First-principles data

L10 iron platinum by PBEsol -> density of states within about 0.2 eV of the Fermi level 0.642 states/eV per atom, mean Fermi velocity 5.172 10⁵ m/s, spin polarisation near the Fermi level -35.56 %, largest spin moment on one atom 2.841 μB [experiment: ordered moment = 2.8 μB (for Fe, by neutron diffraction, on a bulk sample)]
AgCu2In (space group F-43m), at 6 GPa by WC -> density of states within about 0.2 eV of the Fermi level 0.255 states/eV per atom, mean Fermi velocity 13.20 10⁵ m/s
cubic W2Ni (space group Fm-3m, No. 225), on the lattice of NiCu2 by WC -> density of states within about 0.2 eV of the Fermi level 1.001 states/eV per atom, mean Fermi velocity 4.582 10⁵ m/s, largest spin moment on one atom 0.000 μB
hexagonal GaAu2BSi2 (space group P-6m2, No. 187) by PBEsol -> density of states within about 0.2 eV of the Fermi level 0.236 states/eV per atom
orthorhombic TiOHCl (space group Pmm2, No. 25), -0.8% biaxial strain in the (001) plane by PBE -> density of states within about 0.2 eV of the Fermi level 0.379 states/eV per atom, mean Fermi velocity 2.386 10⁵ m/s, spin polarisation near the Fermi level -1.47 %, largest spin moment on one atom 0.658 μB
cubic SnHgEr (space group F-43m, No. 216) by PBEsol -> density of states within about 0.2 eV of the Fermi level 2.929 states/eV per atom, mean Fermi velocity 0.707 10⁵ m/s, spin polarisation near the Fermi level -89.46 %, largest spin moment on one atom 2.334 μB
W2MoGe3Si3 (space group I4mm) by PBEsol -> density of states within about 0.2 eV of the Fermi level 0.175 states/eV per atom
fcc nickel by LDA -> density of states within about 0.2 eV of the Fermi level 1.624 states/eV per atom, mean Fermi velocity 2.899 10⁵ m/s, spin polarisation near the Fermi level -78.02 %, largest spin moment on one atom 0.616 μB [experiment: ordered moment = 0.62 μB (for Ni, neutron scattering)]